Computed values

With r2SCAN+D3(BJ), we obtain for dhcp Al an average volume per atom of 15.6 Å³ per atom. As measured, Al (Fm-3m) has a volume of 16.41 Å³/atom (diffraction).

With optB88-vdW, we obtain for ordered Zr$_{0.2}$Ti$_{0.8}$N (I4/m, tetragonal) a calculated bandgap energy of 0.00 eV.

Calculations on HfTi2TaN4 (P2/m) with LDA (remark: doubtful: it includes the strain energy of another functional's geometry) yield a ΔE$_{f}$ of -1.95 eV per atom.

With PBEsol, we obtain for ordered PbTe$_{0.25}$Se$_{0.75}$ (Pm$\bar{3}$m, cubic) (-3.6% uniaxial strain along [111]) a strain energy of 4.592 meV/atom and a uniaxial stress σ (positive in tension) of -1.418 GPa.

Calculations on CuAu-I ordered In$_{0.5}$Ga$_{0.5}$As (P$\bar{4}$m2, tetragonal) with PBEsol yield a length of lattice vector a of 4.146 angstrom, a lattice parameter c of 5.900 angstrom, a ρ of 5.476 g/cc and an average nearest-neighbour interatomic distance of 2.512 angstrom.

Calculations on HfTi$_{3}$AlN$_{3}$ (P$\bar{6}$m2, hexagonal) with PET-OMat-S (machine-learned potential) yield a ΔE$_{f}$ of -1.49 eV per atom.

Calculations on YIn2AlN4 (I4/mmm) with MACE-MPA-0+D3(BJ) (machine-learned potential) (remark: without LO-TO splitting) yield a maximum zone-center phonon frequency (no LO-TO splitting) of 527 cm-1.

With LDA, we obtain for KAg$_{4}$In$_{6}$ (P$\bar{6}$m2, hexagonal) (remark: doubtful: it includes the strain energy of another functional's geometry) a ΔE$_{f}$ of -0.10 eV per atom.

Calculations on Pd$_{3}$NiGe$_{2}$Si$_{2}$ (Pm, monoclinic) (+1% biaxial strain in the (001) plane) with MACE-MPA-0 (machine-learned potential) yield a strain energy of 1.579 meV/atom and an avg. in-plane stress (+ = tension) of 1.680 GPa.

With SevenNet-l3i5 (machine-learned potential), we obtain for ordered In$_{0.5}$Al$_{0.5}$O (R$\bar{3}$m, rhombohedral) a ΔE$_{f}$ of -1.97 eV per atom.

Calculations on SrTiO3 (Amm2) (+3% uniaxial strain along [001]) with B3LYP yield a calculated bandgap energy of 4.08 eV. Experiment gives unstrained SrTiO3 (perovskite) a band gap of 3.2 eV (approximate value).

With PBE, we obtain for MnPtNi6 (Fm-3m) (remark: doubtful) a spin polarisation in the vicinity of the Fermi level of -52.46 %.

Calculations on ZrCoGe$_{2}$ (Pmc2$_{1}$, orthorhombic) with PET-OMat-S (machine-learned potential) yield a Voigt–Reuss–Hill shear modulus of 41.79 GPa, a Hill Young's modulus E$_{H}$ of 111.9 GPa, a Poisson's ratio (Voigt–Reuss–Hill average) of 0.339, a longitudinal wave velocity of the polycrystalline aggregate of 4.796 km s⁻¹, a polycrystalline transverse sound velocity of 2.368 km s⁻¹ and an elastic Debye temperature θ$_{D}$ of 311.2 K.

Calculations on Ba$_{2}$TiPbO$_{6}$ (Amm2, orthorhombic) with PBE yield an average volume per atom of 15.1 Å³ per atom.

With PBE, we obtain for tetrataenite (NiFe) a magnetic moment of 1.63 μB/atom. In experiments on Fe0.5Ni0.5 (alloy, Fm-3m), the saturation moment per atom is 1.65 μB (magnetisation).

With WC, we obtain for ordered Mg$_{0.5}$Zn$_{0.5}$O (P$\bar{6}$m2, hexagonal) (-1.5% biaxial strain in the (10-10) plane) a strain energy of 2.558 meV/atom and an avg. in-plane stress (+ = tension) of -2.729 GPa.

Calculations on rhombohedral LiNbO$_{3}$ (R3c, rhombohedral) with HSE06@PBE yield a calculated E$_{g}$^dir of 5.500 eV. As measured, it has a smallest direct gap of 4.0 eV (single crystal, 298 K, direct transition).

With PET-OMat-S (machine-learned potential), we obtain for ordered W$_{0.5}$Mo$_{0.5}$ (Cmmm, orthorhombic) (-2% biaxial strain in the (010) plane) an average volume per atom of 15.6 Å³ per atom.

With MACE-MPA-0 (machine-learned potential), we obtain for MgCrO$_{4}$ (I4$_{1}$/amd, tetragonal) (remark: without LO-TO splitting) a maximum zone-center phonon frequency (no LO-TO splitting) of 894 cm-1.

Calculations on LiInTe$_{2}$ (P3m1, trigonal) (+0.75% biaxial strain in the (0001) plane) with PBEsol yield a strain energy of 0.668 meV/atom and an avg. in-plane stress (+ = tension) of 0.448 GPa.

Calculations on ordered Hf$_{0.5}$Zr$_{0.5}$N (P$\bar{6}$m2, hexagonal) with SCAN yield a ΔE$_{f}$ of -1.95 eV per atom.

With LDA, we obtain for eta-Fe$_{2}$C (-1.5% biaxial strain in the (100) plane) a D(E) averaged from about 0.2 eV below to about 0.2 eV above E$_{F}$ of 0.812 states/eV per atom, a spin polarisation in the vicinity of the Fermi level of -53.49 % and a maximum local spin moment of 1.642 μ_B.

Calculations on CuPt-ordered InGaP2 (R3m) with GW (G₀W₀@PBEsol) yield a calculated bandgap energy of 1.18 eV. In experiments on it, the band gap is 1.8 eV (CuPt-ordered, 298 K, spontaneously ordered sample, approximate value).

With WC, we obtain for Ge$_{2}$Ga$_{2}$S$_{5}$ (P$\bar{3}$m1, trigonal) a D(E) averaged from about 0.2 eV below to about 0.2 eV above E$_{F}$ of 0.102 states/eV per atom.